Computed values

We ran MACE-MPA-0 (machine-learned potential) on MnFeCoNi (Pmm2) (+0.8% uniaxial strain along [100]) and found that its volume per atom is 11.5 A^3/atom. When LiSbTe2 (C2/m) is calculated with DFT (PBEsol), the volume per atom is 27.4 A^3/atom. We ran PBE+D3(BJ) on ordered Mg0.5Hg0.5I2 (P-4m2) and found that its volume per atom is 39.9 A^3/atom. We ran GFN1-xTB (tight binding) on 2H-Si0.5Ge0.5 (-0.75% uniaxial strain along [1-100]) and found that its volume per atom is 23.1 A^3/atom. When ZrWO5 (Amm2) is calculated with DFT (PBE), the volume per atom is 14.5 A^3/atom. When Sr2HfSnO6 (I4/m) (-3% biaxial strain in the (001) plane) is calculated with PET-OMat-S (machine-learned potential), the volume per atom is 13.3 A^3/atom. When Ti2PBr (P-6m2) (+2% biaxial strain in the (0001) plane) is calculated with DFT (PBE), the volume per atom is 17.6 A^3/atom. We ran PBE+D3(BJ) on bcc elemental magnesium and found that its volume per atom is 22.4 A^3/atom. Experimentally, Mg (P63/mmc) has a volume of 23.79 Å³/atom (diffraction). When IrPdNi2Si2Ge2 (Pm) is calculated with PET-OMat-S (machine-learned potential), the volume per atom is 14.3 A^3/atom. When InGaAl2Sb4 (Pm) (-1% uniaxial strain along [001]) is calculated with PET-OMAD-S (machine-learned potential), the volume per atom is 30.1 A^3/atom. When HfMo2N3 (P6_3/mmc) is calculated with DFT (PBE), the volume per atom is 10.7 A^3/atom. We ran PBEsol+D3(BJ) on zinc-blende CdS (F-43m) (+1.5% uniaxial strain along [001]) and found that its volume per atom is 24.3 A^3/atom. Experimentally, unstrained CdS (F-43m) has a volume of 24.81 Å³/atom (diffraction). When W2MoReTe8 (Pm) (at 4 GPa) is calculated with PBE+D3(BJ), the volume per atom is 22.9 A^3/atom. When HfTaC2 (P2/m) is calculated with SevenNet-0 (machine-learned potential), the volume per atom is 11.8 A^3/atom. We ran DFT (LDA) on Ca2AlTaO6 (I4/m) (at 12 GPa) and found that its volume per atom is 10.2 A^3/atom. When CrRuO3 (R3c) is calculated with PET-OMat-S (machine-learned potential) (remark: not the ground state), the volume per atom is 10.6 A^3/atom.